Calculated properties

Formula  Space group  System  Theory  Calculated band gap [eV]  lab value
ScAgO2  P6_3/mmc, #194  -1% (0001) biaxial strain  rVV10  2.19  unstrained ScAgO2 (R-3m): optical gap = 3.8 eV (powder, diffuse reflectance)